- trigonal HfTe2 (P-3m1): PBE+D3(BJ) min. optical phonon freq. at Γ (imag. as negative) 102.7 cm⁻¹
- monoclinic BaSnS2 (P2_1/c), [010] axis strained uniaxially by +1%: r2SCAN (remark: without LO-TO splitting) top zone-centre optical mode 289 cm⁻¹
- Sr2MgGe2O7 (P-421m), +1% uniaxial strain along [001]: PBEsol calculated minimum direct band gap 3.713 eV
- rhombohedral MnPd (R-3m): SevenNet-l3i5 (machine-learned potential) (remark: not the ground state) energy per atom referenced to the CsCl-type structure 253.6 meV atom⁻¹
- GeBiSbS4, 2D slab: SevenNet-0 (machine-learned potential) min. optical phonon freq. at Γ (imag. as negative) 18.38 cm⁻¹
- tetragonal Sr2TiRuO6 (I4/m): PBEsol magnetization M 0.20 Bohr magnetons per atom
- Bi2InSbTe6, 2D slab: PBEsol lattice parameter along the a axis 4.286 Å, unit cell dimension b 7.428 Å, average nearest-neighbour interatomic distance 2.988 Å, out-of-plane distance between the outermost atoms 7.362 Å
- hexagonal LaYH6O6 (P-6), -2.4% isotropic strain within the (0001) plane: PBE directionally averaged hole effective mass (harmonic mean) 1.015 mₑ
- Bi2STe2, 2D slab: r2SCAN (remark: doubtful) electron affinity 4.97 eV
- CuGaS2 (P4/mmm), +1% uniaxial strain along [001]: PBEsol min. optical phonon freq. at Γ (imag. as negative) 71.61 cm⁻¹
- monoclinic Sc2AlGa3N6 (P2/m): r2SCAN Ga-site bond length averaged over the 6 nearest neighbours 2.150 Å
- AlCu (P-6m2): LDA E_f -0.13 eV atom⁻¹ [measured: AlCu (C2/m): formation enthalpy = -9.5 kcal/mol (298 K)]
- monoclinic Li2MnPtO4 (P2/c): PBE+U lattice parameter along the a axis 5.197 Å, unit cell dimension b 6.248 Å, unit-cell edge length c 5.350 Å, β (conventional cell) 109.1 degrees
- monoclinic InGaNSb (Pm): PET-OMAD-S (machine-learned potential) Voigt–Reuss–Hill shear modulus 13.93 GPa, polycrystalline Young's modulus (Hill) 37.47 GPa
- monoclinic V2FeNiS2 (Pm): PBE D_calc 6.109 g cm⁻³, average nearest-neighbour interatomic distance 2.223 Å, lattice parameter along the a axis 4.396 Å, unit cell dimension b 3.150 Å, unit-cell edge length c 5.851 Å, β (conventional cell) 109.7 degrees
- rhombohedral Li2NbBiO6 (R-3): PBE E_f -1.89 eV atom⁻¹
- GaBNAs (P-6m2), at 0.5 GPa: r²SCAN+D4 volume per atom 17.1 Å³/atom
- monoclinic SiSn (Cm), +3% isotropic strain within the (001) plane: PBEsol density of states within about 0.4 eV of the Fermi energy 0.426 states/eV per atom, mean in-plane stress σ∥ (positive = tensile) 2.079 GPa
- 10H-ZnS, +1% isotropic strain within the (10-10) plane: PBE volume per atom 20.4 Å³/atom [measured: unstrained ZnS (10-layer polytype, P63mc): volume = 19.76 Å³/atom (diffraction)]
- tetragonal AgAl3 (P4/mmm): WC density of states within about 0.2 eV of the Fermi energy 0.321 states/eV per atom
- CoPt2Ni (P3m1), +3% biaxial strain in the (0001) plane, other dimensions held: LDA magnetization M 0.82 Bohr magnetons per atom
- rhombohedral TaNbFe4In2 (R-3m): PBE volume per atom 14.3 Å³/atom
- tetragonal SrCaTa2O6 (I-42m), +3% isotropic strain within the (110) plane: r2SCAN density of states within about 0.2 eV of the Fermi energy 0.275 states/eV per atom, strain energy per atom 30.45 meV atom⁻¹, mean in-plane stress σ∥ (positive = tensile) 11.94 GPa
- face-centered cubic Ta: MACE-MPA-0 (machine-learned potential) (remark: doubtful: the cell is unstable against strain in DFT) C11 85.88 GPa, C12 230.7 GPa, C44 -9.09 GPa